First-principles data

We ran HSE06 on Cd2S2SeTeZn2 (Fmm2) and found that its threshold energy for strong absorption (10 per micrometer) is 3.349 eV, its reflectance at 589 nm is 21.01 %, its real part of the complex refractive index at 589 nm is 2.683, its extinction coefficient at 589 nm is 0.147, its real part of the complex refractive index at 193 nm is 2.651 and its extinction coefficient at 193 nm is 2.046.

We ran r²SCAN on SrCuGa (P63/mmc) and found that its min. optical phonon freq. at Γ (imag. as negative) is 71.23 cm⁻¹.

When Na2S3Si (Cmc21) is calculated with PET-MAD-S 1.6 (machine-learned potential), the V/N is 23.8 Å³ per atom.

We ran PBEsol on CuPt5 (Cmmm) and found that its density of states N(E) averaged over approximately EF ± 0.2 eV is 1.036 states/eV per atom.

We ran r2SCAN+rVV10 on Co2InNi2U (P-4m2) and found that its ΔEf is -0.06 eV/atom.

We ran HSE06 on AsGeSc4Te2 (P2/m) and found that its B0 is 77 GPa.

When BeHgSe4Sn (I-4) is calculated with PET-OMAD-S (machine-learned potential), the ΔEf is -0.40 eV/atom.

We ran WC on Br4Cl2Cs2S (I4/mmm) and found that its conduction-band effective mass is 0.59 mₑ.

When Ag3F3O3Se (R3) is calculated with SevenNet-0 (machine-learned potential), the min. optical phonon freq. at Γ (imag. as negative) is 17.98 cm⁻¹.

When 2H-SnS2 (P-3m1) (+3.6% shear strain between [1-100] and [11-20]) is calculated with LDA, the conduction-band effective mass is 0.42 mₑ.

When AgCo4Ni3 (P2/m) is calculated with PBEsol, the net magnetization is 1.07 μ_B/atom.

When TiIr (Pm-3m) (at 4 GPa) is calculated with v2-sregTM (remark: doubtful), the average vF is 2.900 10⁵ m/s.

We ran optB88-vdW on TiCo4Ge3 (I4/mmm) and found that its density of states N(E) averaged over approximately EF ± 0.2 eV is 0.910 states/eV per atom, its near-EF spin polarization is -44.58 % and its maximum atom-resolved spin moment is 0.717 μB.

When As2In3P (P4/mmm) is calculated with PBEsol (remark: doubtful: the cell's symmetry or starting geometry may have kept it from a lower structure), the density of states N(E) averaged over approximately EF ± 0.2 eV is 0.472 states/eV per atom.

We ran r²SCAN on Hg4ZnSe4Te (Imm2) (+2% biaxial strain in the (001) plane) and found that its calculated band gap is 0.00 eV.

We ran r²SCAN on hafnium silicon selenide (P4/nmm) and found that its V/N is 18.1 Å³ per atom. Experimentally, it has a volume of 18.27 Å³/atom (diffraction).